Calculated properties

DFT (r2SCAN) run on CoGaSn in I4/mmm, tetragonal finished: 11 component of the elastic stiffness tensor in Voigt notation = 180 GPa, 12 component of the elastic stiffness tensor in Voigt notation = 38.5 GPa, 13 component of the elastic stiffness tensor in Voigt notation = 81.8 GPa, 33 component of the elastic stiffness tensor in Voigt notation = 228 GPa, 44 component of the elastic stiffness tensor in Voigt notation = 68.6 GPa, 66 component of the elastic stiffness tensor in Voigt notation = 34.8 GPa
DFT (r2SCAN) run on ZrCu8In3 in R3m, rhombohedral finished: average volume of zirconium atoms by Bader partitioning = 14.4 Å3, average volume of copper atoms by Bader partitioning = 13.3 Å3, average volume of indium atoms by Bader partitioning = 18.2 Å3
r2SCAN+rVV10 run on AuAlTe2 in P1, triclinic finished: energy separation between the two highest valence bands = 0.52 eV
DFT (r2SCAN) run on eta-Ti4Cu2O finished: inverse volume compressibility = 161 GPa
hybrid DFT (HSE06) run on AgGaS2 in Pmn21, orthorhombic finished: calculated Eg = 0.73 eV [experimental value: AgGaS2 (I-42d): band gap 2.7 eV (77 K, photoluminescence excitation)]
DFT (r2SCAN) run on LaNb6Sn6 in Immm, orthorhombic finished: 450 nm reflectance = 45 %, 550 nm reflectance = 47 %, 633 nm reflectance = 51 %, 650 nm reflectance = 52 %
r2SCAN+rVV10 run on BaMgBr4 in I41/a, tetragonal finished: average volume of barium atoms by Bader partitioning = 27.2 Å3, average volume of magnesium atoms by Bader partitioning = 6.5 Å3, average volume of bromine atoms by Bader partitioning = 41.0 Å3
DFT (r2SCAN) run on La2ScPd4Si3 in P-4m2, tetragonal finished: compression modulus = 115 GPa
DFT (r2SCAN) run on ScZr2AgN in P4/mmm, tetragonal finished: intraband plasma frequency = 3.38 eV, √⟨v_F²⟩ = 4.06 ×10⁵ m/s, λ × ρ0 = 18.5 ×10⁻¹⁶ Ω m², lowest Drude plasma frequency = 2.69 eV, maximum plasma frequency = 3.68 eV, ρ × λ (best axis) = 16.3 ×10⁻¹⁶ Ω m²
r2SCAN+rVV10 run on RbIrSe2 in P-3m1, trigonal finished: electron mass m* in the basal (ab) plane = 0.33 m0, c-axis electron effective mass = 0.61 m0
r2SCAN+rVV10 shifted to the HSE06 gap run on In(NH3)3Cl3 in P-1 finished: index of refraction at 589 nm along a principal axis tilted 31° from a = 1.69, refractive index for 589 nm light polarised at an angle of 16° to the b-axis = 1.70, refractive index at 589 nm at 39° to the c axis = 1.70
DFT (r2SCAN) run on Na3Y3TcO8 in R-3m, rhombohedral finished: electron mass m* in the basal (ab) plane = 3.7 m0, c-axis electron effective mass = 9.6 m0
DFT (r2SCAN) run on Pd7ZnSb2 in I4/mmm finished: density of states at the Fermi level with spin-orbit coupling = 0.34 per eV per atom
r2SCAN+rVV10 run on Hg4TeSe2S in I-42m finished: lightness in the CIE L*a*b* color space = 66, colour parameter a* = -3, b* value = 4, chroma in the CIE L*a*b* colour space = 5
DFT (r2SCAN) run on CaMg2Al in Cmcm, orthorhombic finished: worst-axis ρ0λ = 19.3 ×10⁻¹⁶ Ω m²
r2SCAN+U+rVV10 run on InSnVBr6 in P312, trigonal finished: average electron effective mass = 3.20 m0
r2SCAN+rVV10 run on Fr2U3S8 in C2/m finished: zz component of the Fr electric-field-gradient tensor in its principal axis system = -20.3 ×10²¹ V/m², Fr-site field-gradient asymmetry parameter = 0.25
r2SCAN+U shifted to the HSE06 gap run on FeTiSbO6 in P-31c, trigonal finished: static index of refraction (electronic only) = 2.23, ion-clamped dielectric constant = 4.96, index of refraction n for 589 nm light = 2.33, static electronic birefringence = 0.095, double refraction for 589 nm light = 0.087, reciprocal dispersive power = 15
DFT (r2SCAN) run on Ca3BiRu4O14 in R-3m, rhombohedral finished: compression modulus = 169 GPa
DFT (r2SCAN) run on Zr6RuSi2 in P-62m finished: ε2^inter(3 eV) = 16, ε2^inter(5 eV) = 11
DFT (r2SCAN) run on AcCuSbH in P3m1 finished: m* of holes parallel to the (001) plane = 0.16 m0, effective hole mass along the crystallographic c axis = 0.65 m0
DFT (r2SCAN) run on URhAl in P-62m, hexagonal finished: density of states at the Fermi level with spin-orbit coupling = 0.83 per eV per atom
DFT (r2SCAN) run on LaNiSb in P-6m2, hexagonal finished: 5s orbital population per Sb atom (occupied states) = 1.5, occupied Sb 5s band center relative to the Fermi level = -9.71 eV, 5p orbital population per Sb atom (occupied states) = 3.7, occupied Sb 5p band center relative to the Fermi level = -3.02 eV
r2SCAN+rVV10 run on SrAgBi in P63/mmc, hexagonal finished: ε′(633 nm) = 27, imaginary permittivity ε″ at 633 nm = 9.8
DFT (r2SCAN) run on Ti4GaSi7 in I-4m2, tetragonal finished: mean Bader effective charge QB of Ti = 1.26 e, mean Bader effective charge QB of Ga = -0.18 e, mean Bader effective charge QB of Si = -0.69 e
hybrid DFT (HSE06) run on HgInBr in P4/nmm finished: calculated band gap with SOC = 0.00 eV
DFT (r2SCAN) run on ZrMo3B2C2 in Amm2, orthorhombic finished: lightness in the CIE L*a*b* color space = 78, colour parameter a* = -3, b* value = 3, chroma in the CIE L*a*b* colour space = 4
DFT (r2SCAN) run on Ni2SnGe in Pbcm finished: ratio of absorption cross-section to particle volume for a small sphere suspended in water at wavelengths of 400 to 700 nm = 16 μm²/μm³, ratio of absorption cross-section to particle volume for a small sphere suspended in water at wavelengths of 700 to 1350 nm = 5.7 μm²/μm³
DFT (r2SCAN) run on Ta3Pd2Pt2 in Cmmm finished: density of states at the Fermi level with spin-orbit coupling = 0.53 per eV per atom
r2SCAN+U+rVV10 run on RbCu2OsCl8 in P-1 finished: atomic volume = 25.0 A^3/atom
DFT (r2SCAN) run on BaGa7 in C2/m, monoclinic finished: barium 5d density of states at the Fermi energy per eV per barium atom = 0.26, gallium 4s density of states at the Fermi energy per eV per gallium atom = 0.071, gallium 4p density of states at the Fermi energy per eV per gallium atom = 0.17
DFT (r2SCAN) run on Pd8PtZn2 in C2/m, monoclinic finished: 4d orbital population per Pd atom (occupied states) = 9.4, occupied Pd 4d band center relative to the Fermi level = -2.59 eV, 5d orbital population per Pt atom (occupied states) = 9.1, occupied Pt 5d band center relative to the Fermi level = -3.05 eV, 3d orbital population per Zn atom (occupied states) = 10, occupied Zn 3d band center relative to the Fermi level = -6.97 eV